1. Mg₂GaAl₃O₈ (magnesium gallium aluminum oxide) in Cm, +1.5% axial strain along [010] at fixed cross-section: PBE0@PBE calculated band gap 5.7 eV
2. InGaN₂ (indium gallium nitride) in P3m1, under biaxial strain of +2.4% in the (0001) plane, other dimensions fixed: PBEsol (remark: doubtful: the gap is so narrow that the bands may be crossed or inverted) calculated band gap 0.1 eV [lab value: In0.5Ga0.5N (alloy, wurtzite, P63mc): band gap 1.75 eV (film, 295 K, optical absorption)]
3. Cd₂Cr₄O₉F₂ in C2/m: PBE+U lattice constant a 14.67 Å, lattice constant b 3.768 Å, lattice constant c 10.23 Å, β of the conventional cell 133.1 °
4. GeSi₃O₈ in P3: r2SCAN lattice constant a 5.065 Å, lattice constant c 8.725 Å, density 2.440 g/cm³, mean distance to the nearest neighbour 1.618 Å
5. Ni2Cu2InGa in P-6m2: MACE-MPA-0 (machine-learned potential) elastic constant C44 21.13 GPa
6. PtNiSi (platinum nickel silicide) in P6₃/mmc, pressure: 10 GPa: PBE calculated band gap 0.0 eV [lab value: PtNiSi (P-62m) at ambient pressure: band gap 0 eV (metallic, no gap)]
7. hexagonal MoP, biaxial ε_∥ = -0.5%, (0001) plane: PBE+D2 volume 14 Å³ per atom [lab value: unstrained MoP (P-6m2): volume 14.35 Å³/atom (diffraction)]
8. CoRu intermetallic in P4/nmm: PET-OMat-S (machine-learned potential) bulk modulus 202 GPa